First-principles data

## wurtzite zinc(II) sulfide (space group P63mc), (0001) in-plane biaxial strain of -3%, no out-of-plane cell relaxation
DFT-r2SCAN results
harmonic mean of the directional hole effective masses: 0.483 m_e
strain energy Es: 22.55 meV atom⁻¹
average in-plane stress (tensile positive): -6.282 GPa
lab value: unstrained ZnS (P63mc): hole mass = 1.4 m_e (along c, top)

## AuCuSn2 (space group P-3m1)
MACE-MPA-0 (machine-learned potential) results
formation energy: -0.1 eV atom⁻¹

## tetragonal Ti2NbRu3 (space group P4/mmm)
DFT-PBEsol results
min. optical phonon freq. at Γ (imag. as negative): 105.7 1/cm

## indium(III) phosphide
B3LYP results
theoretical bandgap energy: 1.8 eV
lab value: band gap = 1.3 eV (300 K)

## rock-salt strontium sulphide
HSE06@PBE results
theoretical direct band gap: 3.996 eV
lab value: smallest direct gap = 4.83 eV (NaCl type, single crystal, 2 K, direct gap at X point)

## orthorhombic NbMoN2 (space group Pmm2)
PET-OMat-S (machine-learned potential) results
min. optical phonon freq. at Γ (imag. as negative): 188.8 1/cm

## cubic Mg4Rh3Au (space group Im-3m)
PET-OMAD-S (machine-learned potential) results
incompressibility: 116 GPa

## gallium antimonide
DFT-PBE results
average volume per atom: 30 A^3/atom

## rhombohedral Ca2PI (space group R-3m), under an applied pressure of 2 GPa
DFT-PBEsol results
theoretical direct band gap: 1.623 eV

## ZrTaNb2N4 (space group P-6m2)
DFT (LDA) results
electronic density of states near the Fermi level (within about 0.2 eV): 0.216 states/eV per atom

## cubic RuIr3 (space group Pm-3m)
DFT-PBEsol results
volumetric mass density: 20.27 g/cm^3
average nearest-neighbour interatomic distance: 2.698 Å
cell length a: 3.815 Å
average distance from Ir to its 12 nearest neighbors: 2.698 Å
average distance from Ru to its 12 nearest neighbors: 2.698 Å

## cubic NiOs3Al4 (space group Im-3m)
vdW-DF-C09 results
average volume per atom: 13 A^3/atom